First-principles data

Q: What does PET-OMat-S (machine-learned potential) give for Pt2Si (diplatinum silicide) (Fm-3m, cubic)?
A: The volume is 15.7 Å³/atom.
Measurements on Pt2Si (I4/mmm) find a volume of 15.49 Å³/atom (diffraction).

Q: What does PBEsol give for Sr3Se2Te (P-3m1)?
A: The formation energy is -1.95 eV/atom.

Q: What does HSE06 give for WTiRh6 (P-6m2)?
A: The computed band gap is 0.00 eV.

Q: What does DD-RSH-CAM give for CsKNa2Te2 (P4mm) (+2.4% biaxial strain in the (110) plane)?
A: The computed band gap is 3.38 eV.

Q: What does PET-OMAD-S (machine-learned potential) give for GaAl3N3As (P3m1, trigonal) (-0.8% biaxial strain in the (0001) plane)?
A: The energy relative to the unstrained cell is 1.092 meV/atom and the mean in-plane stress, positive in tension is -1.554 GPa.

Task: estimate the r2SCAN result for TaMoW2 (Fm-3m, cubic) (remark: doubtful).
Answer: density of states within about 0.2 eV of the Fermi level 0.365 states/eV per atom

Task: estimate the r²SCAN+rVV10 result for FrRbCuAgTe2 (C2/m, monoclinic).
Answer: computed band gap 0.76 eV

Task: estimate the HSE06 result for ordered Ba0.25Sr0.75S (Cmmm, orthorhombic) (remark: without LO-TO splitting).
Answer: highest zone-center phonon 253 cm-1

Task: estimate the HSE06+D3 result for GaSCl (P2_1/m, monoclinic).
Answer: computed smallest direct gap 4.331 eV

Task: estimate the HSEsol result for Ru4Zn3NiP4 (P-43m, cubic).
Answer: bulk modulus 209 GPa

Q: What does optB88-vdW give for V4Ga2CN (P-3m1, trigonal) (remark: doubtful: the average over energy may be far from the value at the Fermi level itself, and can even change the other way)?
A: The density of states within about 0.2 eV of the Fermi level is 0.660 states/eV per atom.

Q: What does rev-vdW-DF2 give for ordered Nb2Te0.5S0.5 (Imma, orthorhombic) (remark: doubtful: it includes the strain energy of another functional's geometry)?
A: The formation energy is -0.52 eV/atom.

Task: estimate the DD-RSH-CAM result for GaAl3P3As (P3m1).
Answer: computed band gap 2.39 eV

Q: What does r2SCAN give for alpha-divanadium pentoxide (Pmmn, orthorhombic) (-3% biaxial strain in the (100) plane)?
A: The computed smallest direct gap is 2.294 eV.
As measured, unstrained V2O5 (Pmmn) has a smallest direct gap of 2.3 eV (powder, diffuse reflectance).

Task: estimate the PET-OMAD-S (machine-learned potential) result for L12 NbRu3 (Pm-3m, cubic) (+2% uniaxial strain along [001]) (remark: without LO-TO splitting).
Answer: highest zone-center phonon 214 cm-1

Q: What does HSE06 give for Cs2Na2PoTe (Imma, orthorhombic)?
A: The volume is 42.1 Å³/atom.